In₂Li₃ (space group R3̄m) / DFT-PBEsol / average DOS within approximately ±0.2 eV of the Fermi level: 0.207 states/eV per atom
Li₃RbS₂ (space group C2/m), biaxial ε∥ = +2.25%, (100) plane / DFT-HSE06 / lattice constant a: 15.91 Å / cell parameter along the b axis: 4.239 Å / c-axis length: 8.444 Å / D_calc: 2.216 g/cm3 / mean nearest-neighbor separation: 2.524 Å / d_min(Li–first shell): 2.301 Å
ReS₂Se₂V (space group P6̄m2) / DFT (LDA) / average DOS within approximately ±0.2 eV of the Fermi level: 0.934 states/eV per atom / highest spin moment of any atom: 0.000 Bohr magnetons
MnPd₈ (space group I4/mmm), biaxial ε∥ = -1%, (110) plane / DFT-r2SCAN / calculated band gap Eg: 0.00 eV
Al₂Ge₂Sr₃ (space group Immm), biaxial ε∥ = -2.25%, (100) plane / LAK / calculated band gap Eg: 0.00 eV
Co₂Ni₂RuSi₁₀ (space group R3m), -3.6% biaxial (0001) strain at constant perpendicular cell length / DFT-r2SCAN / average DOS within approximately ±0.4 eV of the Fermi level: 0.223 states/eV per atom / strain energy Es: 51.19 meV/atom / average in-plane stress (tensile positive): -19.02 GPa
Br₈C₁₀ (space group P2₁/c) / r²SCAN+D3(BJ)-ATM / effective mass of electrons: 1.66 m0
SSbSc (space group P4/nmm), at the lattice parameters of ScAsS / DFT-HSE06 / calculated band gap Eg: 0.00 eV
carbon dioxide (CO₂) (space group P4₂/mnm), pressurized to 1 GPa / MGGAC / effective mass of electrons: 0.70 m0
Zr2RuGe2 (space group P4/mbm), +0.5% uniaxial strain along [110] / r²SCAN+SOC / average DOS within approximately ±0.2 eV of the Fermi level: 0.311 states/eV per atom / strain energy Es: 0.346 meV/atom / axial stress under uniaxial loading (tensile positive): 1.298 GPa
OSe₃Te (space group P1) / B3PW91 / calculated band gap Eg: 2.11 eV
NaNbTe₂ (space group P6̄m2) / DFT-HSE06 / V/N: 25.2 Å^3/atom
Co₄Si₄TaTi₃ (space group Pmm2) / DFT-r2SCAN / average DOS within approximately ±0.4 eV of the Fermi level: 0.767 states/eV per atom
BaTeBr6 (space group C2/m) / DFT-r2SCAN / effective mass of electrons: 0.33 m0
MgS₆Zn₅ (space group C222) / DFT-r2SCAN / effective mass of electrons: 0.21 m0
C₁₄H₁₀Br₄FeS₉ (space group P1̄), pressurized to 4 GPa / vdW-DF-cx / V/N: 12.9 Å^3/atom; vs expt.: C14H10Br4FeS9 (P-1) at ambient pressure: volume 16.32 Å³/atom (296 K, diffraction)
CdHgSTe (space group P3m1), biaxial ε∥ = +1%, (112̄0) plane / PET-MAD-S 1.6 (machine-learned potential) / V/N: 30.6 Å^3/atom
C₄Cu₂KRb (space group P4̄m2), pressurized to 2 GPa / DFT-r2SCAN / effective mass of electrons: 0.36 m0
As₂Ga₅P₃ (space group C2), [010], [001] shear strain component = +2.25% / DFT-HSE06 / calculated Eg (direct): 2.047 eV / strain energy Es: 2.260 meV/atom / shear stress: 1.506 GPa; vs expt.: GaP0.6As0.4 (alloy, F-43m): smallest direct gap 2.16 eV (polycrystal, 1e+17 carriers per cm³, 300 K, electroreflectance)
Sr2CaCoS6 (space group P21/c), spins alternating (001) planes / DFT-r2SCAN / calculated Eg (direct): 0.448 eV
BaAu3Si (space group P4/nmm) / DFT-r2SCAN / V/N: 22.8 Å^3/atom
MoPt₂ (space group P6/mmm) / rMGGAC / average DOS within approximately ±0.2 eV of the Fermi level: 0.701 states/eV per atom / mean magnitude of the group velocity on the Fermi surface: 5.469 10⁵ m/s
LaO₆TaTi (space group P3̄1c) / DFT-HSE06 / V/N: 13.5 Å^3/atom
Cd₇HgSeTe₇ (space group R3m) / SevenNet-0 (machine-learned potential) / formation enthalpy: -0.46 eV atom⁻¹
Pt₂S₆Ti (space group R3̄), pressurized to 6 GPa / TASK / calculated Eg (direct): 0.786 eV
Ag₃CuSn₂ (space group Amm2) / DFT (LDA) (remark: doubtful: it includes the strain energy of another functional's geometry) / formation enthalpy: 0.06 eV atom⁻¹
BaLaO₆SrTa (space group Cm), [001] axis strained uniaxially by +1.5% / AM05 / calculated Eg (direct): 3.789 eV
CdPb₄Se₂Te₃ (space group R3m) / DFT-HSE06 / lattice constant a: 4.445 Å / c-axis length: 54.30 Å / D_calc: 7.945 g/cm3 / mean nearest-neighbor separation: 3.096 Å
Hf₂MoO₈Zr (space group P4̄2m) / DFT (LDA) (remark: doubtful: it includes the strain energy of another functional's geometry) / formation enthalpy: -3.37 eV atom⁻¹
Cu₄S₃Se (space group P4̄m2) / DFT-PBEsol / B0: 93 GPa
AlO₆SiTa (space group P4₂nm) / TM / hole effective mass (harmonic mean over directions): 1.694 m0
NbTi3Se6Te2 (space group P3m1) / optPBE-vdW / formation enthalpy: -0.88 eV atom⁻¹